formula	symmetry	experiment	functional	result
Sc2O2ClBr	P4mm, No. 99	-	SOGGA	G_Hill 22.35 GPa; polycrystalline Young's modulus (Hill) 54.62 GPa; elastic stiffness c11 171.1 GPa; elastic stiffness c12 44.32 GPa; elastic stiffness c13 7.69 GPa
ordered Sn0.3Si0.7	I-4m2, No. 119	-	MACE-MPA-0 (machine-learned potential)	G_Hill 23.93 GPa; polycrystalline Young's modulus (Hill) 64.70 GPa; elastic stiffness c11 107.0 GPa; elastic stiffness c12 46.23 GPa; elastic stiffness c13 61.74 GPa; elastic stiffness c33 103.5 GPa
AgPtTi6	Pm-3, No. 200	-	PET-OMAD-S (machine-learned potential)	G_Hill 65.28 GPa; polycrystalline Young's modulus (Hill) 168.7 GPa; elastic stiffness c11 226.7 GPa; elastic stiffness c12 89.24 GPa; elastic stiffness c44 63.07 GPa; νH 0.292
NbTaWMo	Pmmm	NbTaWMo (alloy, Im-3m): Young's modulus = 220 GPa (296 K, static compression test)	PET-MAD-S 1.6 (machine-learned potential)	G_Hill 64.61 GPa; polycrystalline Young's modulus (Hill) 170.9 GPa; νH 0.323; aggregate compressional wave velocity VP 4.258 km/s; transverse acoustic velocity vT in polycrystalline form 2.179 km/s; θD^el 283.2 K
BiSbSSe2	C2/m	-	SevenNet-0+D3(BJ) (machine-learned potential)	G_Hill 13.62 GPa; polycrystalline Young's modulus (Hill) 36.69 GPa; ω_max(Γ) of the simulation cell 239.5 1/cm; νH 0.347
RbCdSbCl6	P312	-	PET-OMat-S+D3(BJ) (machine-learned potential)	G_Hill 4.63 GPa; polycrystalline Young's modulus (Hill) 12.60 GPa; elastic stiffness c11 30.12 GPa; elastic stiffness c12 20.98 GPa; elastic stiffness c13 11.76 GPa; elastic stiffness c33 12.06 GPa
BaRh2O6	P-31m	-	MACE-MPA-0 (machine-learned potential)	G_Hill 28.93 GPa; polycrystalline Young's modulus (Hill) 77.56 GPa; elastic stiffness c11 149.6 GPa; elastic stiffness c12 72.61 GPa; elastic stiffness c13 47.61 GPa; elastic stiffness c33 111.2 GPa
Zn6NbZrY4	C2/m, No. 12	-	SevenNet-l3i5 (machine-learned potential)	G_Hill 26.99 GPa; polycrystalline Young's modulus (Hill) 72.58 GPa; νH 0.344; aggregate compressional wave velocity VP 4.286 km/s; transverse acoustic velocity vT in polycrystalline form 2.088 km/s; θD^el 253.8 K
Ba3SrSn8	Pmn21	-	r2SCAN meta-GGA	G_Hill 16.00 GPa; polycrystalline Young's modulus (Hill) 39.83 GPa; ω_max(Γ) of the simulation cell 195.2 1/cm; enthalpy of mixing ΔH_mix from the Pnma end members BaSn2 and SrSn2 -5.590 meV/atom; νH 0.245; aggregate compressional wave velocity VP 2.925 km/s
Na2KPO4	I-42m	-	DFT (PBEsol)	G_Hill 23.54 GPa; polycrystalline Young's modulus (Hill) 60.80 GPa; elastic stiffness c11 110.5 GPa; elastic stiffness c12 21.64 GPa; elastic stiffness c13 37.92 GPa
PdMoZr2	P4/mmm, No. 123	-	PET-MAD-S 1.6 (machine-learned potential)	G_Hill 39.04 GPa; polycrystalline Young's modulus (Hill) 105.7 GPa; elastic stiffness c11 173.0 GPa; elastic stiffness c12 107.2 GPa; elastic stiffness c13 82.51 GPa; elastic stiffness c33 187.2 GPa
Cr3Si	Fm-3m, No. 225	Cr3Si (Pm-3n): shear modulus = 137 GPa, Young's modulus = 350 GPa, Poisson's ratio = 0.286	MACE-MPA-0 (machine-learned potential)	G_Hill 66.06 GPa; polycrystalline Young's modulus (Hill) 179.4 GPa; elastic stiffness c11 287.3 GPa; elastic stiffness c12 172.3 GPa; elastic stiffness c44 72.47 GPa; νH 0.358